LDA run on InBi (P4/nmm), +2.4% biaxial strain in the (110) plane (remark: doubtful: the k-mesh, or the interpolation on it, may be too coarse) finished: electronic DOS in a window of about ±0.2 eV centered on the Fermi energy = 0.238 states/eV per atom, average vF = 6.282 10⁵ m/s
optB88-vdW run on W6Mo (C2/m), pressure: 3 GPa finished: electronic DOS in a window of about ±0.2 eV centered on the Fermi energy = 0.507 states/eV per atom
r2SCAN run on NbTa7 (C2/m) finished: electronic DOS in a window of about ±0.2 eV centered on the Fermi energy = 1.308 states/eV per atom
r2SCAN run on Cu2NiCoLa2Si4 (P4mm), +3% (110) biaxial strain, out-of-plane dimension fixed (remark: doubtful) finished: electronic DOS in a window of about ±0.2 eV centered on the Fermi energy = 0.517 states/eV per atom
AM05 run on Co3Mn (P63/mmc), under biaxial strain of +2% in the (0001) plane finished: electronic DOS in a window of about ±0.2 eV centered on the Fermi energy = 1.671 states/eV per atom, spin polarization P close to the Fermi level = 37.05 %, maximum atom-resolved spin moment = 0.560 Bohr magnetons; vs experiment: unstrained Co0.75Mn0.25 (alloy, Fm-3m): ordered moment 0.6 μB (for Co, average moment)
PBEsol run on Cu4Zn3 (Immm) finished: electronic DOS in a window of about ±0.2 eV centered on the Fermi energy = 0.267 states/eV per atom, modulus of rigidity (Hill average) = 43.61 GPa, Young's modulus (Voigt–Reuss–Hill average) = 118.6 GPa, Hill-averaged Poisson ratio = 0.360, longitudinal sound velocity vl (polycrystalline) = 4.757 km s⁻¹, vt (polycrystal) = 2.227 km s⁻¹
r²SCAN+D3(BJ) run on Hf3S5Te (P3m1), shear strain of +4.5% between the [11-20] and [0001] directions finished: electronic DOS in a window of about ±0.2 eV centered on the Fermi energy = 0.186 states/eV per atom, total energy per atom referenced to zero strain = 1.476 meV per atom, τ = 0.438 GPa
optB86b-vdW run on Ca2Au2Ga3Al (Cm) finished: electronic DOS in a window of about ±0.2 eV centered on the Fermi energy = 0.309 states/eV per atom
LDA run on Ag3Au4Mn2 (C2/m) finished: electronic DOS in a window of about ±0.2 eV centered on the Fermi energy = 0.380 states/eV per atom, spin polarization P close to the Fermi level = -21.63 %, maximum atom-resolved spin moment = 3.835 Bohr magnetons
PBEsol+SOC run on Co2CuIn2 (I4/mmm) finished: electronic DOS in a window of about ±0.2 eV centered on the Fermi energy = 0.890 states/eV per atom, maximum atom-resolved spin moment = 1.493 Bohr magnetons, maximum absolute local orbital moment = 0.075 Bohr magnetons
optB88-vdW run on In2Pt2Mg3 (R-3m) finished: electronic DOS in a window of about ±0.2 eV centered on the Fermi energy = 0.293 states/eV per atom
r2SCAN run on In3Cs3As2 (R-3m), using the Cs3In3P2 cell parameters (remark: doubtful: the average over energy may be far from the value at the Fermi level itself, and can even change the other way) finished: electronic DOS in a window of about ±0.2 eV centered on the Fermi energy = 1.098 states/eV per atom
HSE06 run on Mo4Al2Nb3 (P-3m1) finished: electronic DOS in a window of about ±0.2 eV centered on the Fermi energy = 0.438 states/eV per atom
r2SCAN run on In5N2Sb3 (Imm2), pressure: 3 GPa finished: electronic DOS in a window of about ±0.2 eV centered on the Fermi energy = 0.242 states/eV per atom
PBEsol run on Pd7W (I4/mmm), pressure: 6 GPa finished: electronic DOS in a window of about ±0.2 eV centered on the Fermi energy = 0.715 states/eV per atom
OFR2 run on SnGeAs2 (I-42d) finished: electronic DOS in a window of about ±0.2 eV centered on the Fermi energy = 0.285 states/eV per atom
LDA run on Mo2IrAg2Pt3 (Pmm2) finished: electronic DOS in a window of about ±0.2 eV centered on the Fermi energy = 0.953 states/eV per atom
r2SCAN run on CdSnN2 (I41/amd) finished: electronic DOS in a window of about ±0.2 eV centered on the Fermi energy = 0.048 states/eV per atom, modulus of rigidity (Hill average) = 78.28 GPa, Young's modulus (Voigt–Reuss–Hill average) = 201.3 GPa, single-crystal elastic constant C11 = 252.3 GPa, single-crystal elastic constant C12 = 143.5 GPa, single-crystal elastic constant C13 = 112.1 GPa
SCAN run on TaRh (R-3m) finished: electronic DOS in a window of about ±0.2 eV centered on the Fermi energy = 1.190 states/eV per atom, average vF = 4.602 10⁵ m/s
PBEsol run on In2AuNi2Sn (Cmmm) finished: electronic DOS in a window of about ±0.2 eV centered on the Fermi energy = 0.494 states/eV per atom
PBEsol run on Ga5N2PSb2 (R3m), pressure: 2.5 GPa finished: electronic DOS in a window of about ±0.2 eV centered on the Fermi energy = 0.210 states/eV per atom
r²SCAN+D3(BJ) run on CuZn7 (Fmmm) (remark: doubtful: the k-mesh, or the interpolation on it, may be too coarse) finished: electronic DOS in a window of about ±0.2 eV centered on the Fermi energy = 0.288 states/eV per atom
r2SCAN run on Ti3HfSi4 (Pmmm), ε_[100] = -2%, uniaxial finished: electronic DOS in a window of about ±0.2 eV centered on the Fermi energy = 0.548 states/eV per atom, total energy per atom referenced to zero strain = 2.840 meV per atom, uniaxial stress (tension positive) = -3.025 GPa
MVS run on Sn3S (Pmm2), +1% biaxial strain in the (001) plane (remark: doubtful: the k-mesh, or the interpolation on it, may be too coarse) finished: electronic DOS in a window of about ±0.2 eV centered on the Fermi energy = 0.309 states/eV per atom, average vF = 8.200 10⁵ m/s
r2SCAN run on IrPb2 (C2/m) finished: electronic DOS in a window of about ±0.2 eV centered on the Fermi energy = 0.499 states/eV per atom
HSE06 run on AlPd2 (C2/m) finished: electronic DOS in a window of about ±0.2 eV centered on the Fermi energy = 0.221 states/eV per atom
rMS-RPBEl run on AgCu2In5 (Cm), -2.4% biaxial strain in the (001) plane (remark: doubtful: the k-mesh, or the interpolation on it, may be too coarse) finished: electronic DOS in a window of about ±0.2 eV centered on the Fermi energy = 0.334 states/eV per atom
WC run on Al5Ni3Ti (Imm2) finished: electronic DOS in a window of about ±0.2 eV centered on the Fermi energy = 0.586 states/eV per atom
optPBE-vdW run on SnHf3 (Cmcm) finished: electronic DOS in a window of about ±0.2 eV centered on the Fermi energy = 0.739 states/eV per atom
TPSS run on VTaHf2Ge2 (Immm) finished: electronic DOS in a window of about ±0.2 eV centered on the Fermi energy = 0.451 states/eV per atom
r2SCAN run on Mn4AuAl5 (P4/mmm) finished: electronic DOS in a window of about ±0.2 eV centered on the Fermi energy = 0.483 states/eV per atom, spin polarization P close to the Fermi level = -24.13 %, maximum atom-resolved spin moment = 2.953 Bohr magnetons
LAK run on Co2SrO3 (Cmmm) finished: electronic DOS in a window of about ±0.2 eV centered on the Fermi energy = 0.158 states/eV per atom, spin polarization P close to the Fermi level = -77.02 %